LDA run on Mg6TiO8 [Fm-3m], -1.5% uniaxial strain along [001] finished: energy relative to the unstrained structure = 1.618 meV atom⁻¹, uniaxial stress (tension positive) = -3.669 GPa
MACE-MPA-0 (machine-learned potential) run on A15 vanadium-gallium, on the lattice of V3Al finished: lowest ω_opt(Γ) (< 0 if imaginary) = -76.26 cm⁻¹
HSE06+D3 run on ICl3 [P-1], at 2 GPa finished: calculated smallest direct gap = 2.736 eV
OFR2 run on LaCu2InO4 [P-3m1], +3% biaxial strain in the (0001) plane, other dimensions held finished: energy relative to the unstrained structure = 17.93 meV atom⁻¹, average in-plane normal stress (+ tensile, − compressive) = 5.870 GPa
PBEsol+DMFT run on PtNiTe4 [P2/m] finished: largest long-lived d-shell local moment in the paramagnetic state = 0.111 Bohr magnetons, highest instantaneous on-site magnetic moment of the d electrons = 1.015 Bohr magnetons, quasiparticle mass renormalisation = 1.113
PBEsol+D3 run on cubic boron nitride, +3.6% uniaxial strain along [001], other dimensions held (remark: without LO-TO splitting) finished: highest Γ-point phonon frequency = 1048 cm⁻¹ [experiment: unstrained BN (zinc blende, F-43m): highest zone-centre phonon 1055 cm⁻¹ (UV Raman)]
QSGW run on calcium tin oxide [Cmcm], -2% uniaxial strain along [100] finished: calculated smallest direct gap = 5.906 eV
PBEsol run on InGa2P2As [I-4m2], +2.4% biaxial strain in the (001) plane finished: energy relative to the unstrained structure = 8.118 meV atom⁻¹, average in-plane normal stress (+ tensile, − compressive) = 2.463 GPa
LDA run on IrZnIn2 [P6_3/mmc] finished: electronic density of states near the Fermi level (within about 0.2 eV) = 0.233 states/eV per atom
r2SCAN+rVV10 run on Ru2CuAl [P4mm] finished: electronic density of states near the Fermi level (within about 0.2 eV) = 0.568 states/eV per atom, mean Fermi speed = 2.365 10⁵ m/s
PET-MAD-S 1.6 (machine-learned potential) run on B4AsP3 [P6_3mc] finished: atomic volume = 12.2 Å3/atom
MACE-MPA-0 (machine-learned potential) run on MgAg2GeO4 [I-4] (remark: doubtful: the cell is unstable against strain in DFT) finished: stiffness matrix element C11 = 90.64 GPa, stiffness matrix element C12 = 95.40 GPa, stiffness matrix element C13 = 73.36 GPa, stiffness matrix element C33 = 94.61 GPa, stiffness matrix element C44 = 7.67 GPa
PET-OMat-S (machine-learned potential) run on SrCaNi2Zn [Imm2] finished: E_form = -0.17 eV/atom
PBEsol run on MnNi5 [Cmmm], on the lattice of TaNi5 finished: electronic density of states near the Fermi level (within about 0.2 eV) = 1.149 states/eV per atom, spin polarization around the Fermi energy = -35.69 %, maximum spin magnetic moment on a single atom = 3.266 Bohr magnetons
r2SCAN+SOC run on PbTe3 [P4/mmm] finished: calculated electronic band gap = 0.00 eV
r2SCAN+D3(BJ) run on TiW2O8 [P-3m1] finished: E_form = -2.51 eV/atom
SCAN+rVV10 run on Mo3As2P [P-62c] finished: atomic volume = 15.3 Å3/atom
PBE0 run on gadolinium niobate [I4_1/amd] finished: net spin moment = 1.17 μ_B/atom
WC run on Cs2CdGeCl6 [Fm-3m] finished: atomic volume = 28.6 Å3/atom
PET-OMat-S (machine-learned potential) run on Sc2InGaN4 [Amm2], -1.2% uniaxial strain along [100] finished: atomic volume = 14.2 Å3/atom
LDA+U run on RbCuS [I4/mmm], started as I-4m2 finished: ΔE relative to I4/mmm = 0.00 meV atom⁻¹
AM05 run on SrInAlTe2Se2 [Pnc2] (remark: doubtful: it includes the strain energy of another functional's geometry) finished: mixing energy relative to SrInAlTe4 and SrInAlSe4 in the P4/nbm structure = 17.18 meV atom⁻¹
HSE06 run on PbBe7S5Se3 [P3m1] finished: atomic volume = 17.1 Å3/atom
LDA run on Ba4SrO5 [I4/m] finished: reciprocal of the direction-averaged inverse hole effective mass = 0.972 m_0
HSE06 run on triiron silicide [Fm-3m] finished: calculated electronic band gap = 0.00 eV [experiment: band gap 0 eV (metallic, no gap)]
PBEsol run on zirconium dialuminide [P6/mmm] finished: lowest ω_opt(Γ) (< 0 if imaginary) = 141.7 cm⁻¹
PBEsol run on YSi2 [P6/mmm], +3.6% uniaxial strain along [1-100] finished: atomic volume = 18.6 Å3/atom [experiment: unstrained YSi2 (P6/mmm): volume 17.53 Å³/atom (diffraction)]
PBEsol run on MgLu3O [Pm-3m], +2% biaxial strain in the (111) plane finished: lowest ω_opt(Γ) (< 0 if imaginary) = 94.62 cm⁻¹
HISS run on MnCoNiZn [F-43m] finished: calculated electronic band gap = 0.00 eV
r²SCAN run on GaN [P42/mnm], at 12 GPa finished: directionally averaged lattice thermal conductivity κL at 300 K = 155.7 W/m·K, lattice thermal conductivity κ⊥ (normal to c) at 300 K = 138.7 W/m·K, lattice thermal conductivity in the c direction at 300 K = 189.6 W/m·K, direction-averaged lattice contribution to the thermal conductivity at 300 K with every element isotopically pure = 171.0 W/m·K [experiment: GaN (P63mc): thermal conductivity 2 W/(cm K), or 200 W/(m K) (single crystal, 1e+18 carriers per cm³, in the basal plane, 298 K, n-type, laser flash); GaN (P63mc) at ambient pressure: thermal conductivity 200 W/(m K) (along c); GaN (wurtzite, P63mc) at ambient pressure: thermal conductivity 2.3 W/(cm K) (298 K)]
HSE12s run on KGaGe [P63/mmc], on the lattice of KGaSi finished: calculated smallest direct gap = 0.980 eV
r²SCAN run on spinel cadmium indate [Fd-3m], -2% biaxial strain in the (110) plane finished: D_calc = 7.064 g cm⁻³, mean nearest-neighbor separation = 2.168 Å, shortest bond length from O to its first coordination sphere = 2.163 Å, distance from O to its farthest first-shell neighbor = 2.190 Å, strain component in the direction normal to (110) = 2.083 % [experiment: unstrained CdIn2O4 (spinel, Fd-3m): density 6.92 g/cm³ (powder)]